Calculated properties

Al2AsSb (space group R3m) was studied in DFT-LDA, where its cell volume per atom equals 25.7 Å3/atom. Within DFT-LDA, otavite (CdCO3) is found to have a cell volume per atom of 11.1 Å3/atom. Experiment gives it a volume of 11.39 Å³/atom (diffraction). Ta2O5 (space group Pbam, #55) was studied in DFT-LDA, where its cell volume per atom equals 16.4 Å3/atom. When Ta2O5 (Pmmm) is measured, the volume is 12.73 Å³/atom (diffraction). Within GGA-PBEsol, NbRuO4 (space group Cmmm) (+1% biaxial strain in the (010) plane) is found to have a cell volume per atom of 11.2 Å3/atom. Within SevenNet-l3i5 (machine-learned potential), naquite (FeSi) (-1% (111) biaxial strain) is found to have a cell volume per atom of 10.9 Å3/atom. Within GGA-PBE, Y3Mn13B2 (space group C222, #21) is found to have a cell volume per atom of 13.7 Å3/atom. theta-Ni2Si (space group P63/mmc) was studied in GFN1-xTB (tight binding), where its cell volume per atom equals 12.7 Å3/atom. When Ni2Si (P63/mmc) is measured, the volume is 10.51 Å³/atom (diffraction). Within RPBE, Ti2Hf2VN5 (space group I4mm, #107) (remark: doubtful) is found to have a cell volume per atom of 10.7 Å3/atom. SnMgGe2N4 (space group Cm, #8) was studied in GGA-PBEsol, where its cell volume per atom equals 13.3 Å3/atom. Within SevenNet-0 (machine-learned potential), ScIn4GaN6 (space group P3m1) (+0.5% biaxial strain in the (0001) plane) is found to have a cell volume per atom of 15.2 Å3/atom. Within DFT-LDA, Al2CO (space group P-6m2, #187) (at a pressure of 3 GPa) is found to have a cell volume per atom of 10.0 Å3/atom. PbGeSTe (space group R3m, #160) was studied in WC, where its cell volume per atom equals 25.9 Å3/atom. ScInGa2O6 (space group R3, #146) was studied in GGA-PBEsol, where its cell volume per atom equals 10.8 Å3/atom. Within PBE+D3(BJ), TaWMo2S8 (space group Pmm2, #25) (-0.8% [001] uniaxial strain) is found to have a cell volume per atom of 17.5 Å3/atom. Within GGA-PBE, Mg2ZnO3 (space group C2/m, #12) (-1% (010) biaxial strain) is found to have a cell volume per atom of 9.6 Å3/atom. Within GGA-PBEsol, W2TeS6O3 (space group Cmmm) is found to have a cell volume per atom of 22.4 Å3/atom. Within PET-OMAD-S (machine-learned potential), TiSn (space group P-6m2, #187) is found to have a cell volume per atom of 28.0 Å3/atom. GeSb2Te4 (space group I-4m2, #119) (at a pressure of 1 GPa) was studied in PET-OMat-S (machine-learned potential), where its cell volume per atom equals 31.7 Å3/atom. Within GGA-PBEsol, CaCdZnSb2 (space group P3m1, #156) (+2% (0001) biaxial strain) is found to have a cell volume per atom of 27.0 Å3/atom. BeReN2 (space group P6_3/mmc, #194) was studied in MACE-MPA-0 (machine-learned potential), where its cell volume per atom equals 8.3 Å3/atom. TiTaWCo9 (space group P3m1, #156) (-2.4% [0001] uniaxial strain) was studied in GGA-PBEsol, where its cell volume per atom equals 11.1 Å3/atom. Within PET-MAD-S 1.6 (machine-learned potential), InCu3O2 (space group P2, #3) (+3.6% (001) biaxial strain) is found to have a cell volume per atom of 15.3 Å3/atom. α-CsPbI3 (space group Pm-3m, #221) (at a pressure of 4 GPa) was studied in PET-OMAD-S+D3(BJ) (machine-learned potential), where its cell volume per atom equals 39.9 Å3/atom. In the lab, CsPbI3 (Pnma) at ambient pressure shows a volume of 44.51 Å³/atom (295 K, diffraction). Within r2SCAN meta-GGA, CdHgTe2 (space group P-6m2) (started as P-6m2) is found to have a cell volume per atom of 35.3 Å3/atom. RuCo2NiSi8 (space group C2/m) (-1% biaxial strain in the (100) plane) was studied in GGA-PBEsol, where its cell volume per atom equals 13.0 Å3/atom. Within GGA-PBEsol, ordered Al0.25Ga0.75P (space group P-43m, #215) is found to have a cell volume per atom of 20.2 Å3/atom. Within r2SCAN meta-GGA, TaNbV2O10 (space group Pm) (-1.2% biaxial strain in the (100) plane) is found to have a cell volume per atom of 12.9 Å3/atom. Within GFN1-xTB (tight binding), W2MoReS8 (space group P-6m2, #187) (remark: doubtful: it relaxed to a cell whose proportions differ from the given one's by over 8%) is found to have a cell volume per atom of 17.3 Å3/atom. Within BLYP, BaSnZr2O6 (space group Amm2, #38) is found to have a cell volume per atom of 15.7 Å3/atom. rock-salt ZnTe was studied in GGA-PBE, where its cell volume per atom equals 24.1 Å3/atom. Experimentally, ZnTe (F-43m) has a volume of 28.22 Å³/atom (diffraction). scheelite-type HfGeO4 was studied in GGA-PBE, where its cell volume per atom equals 10.7 Å3/atom. In the lab, HfGeO4 (I41/a) shows a volume of 10.34 Å³/atom (diffraction). Within SevenNet-l3i5 (machine-learned potential), HfNb2C3 (space group C2/m) is found to have a cell volume per atom of 11.8 Å3/atom.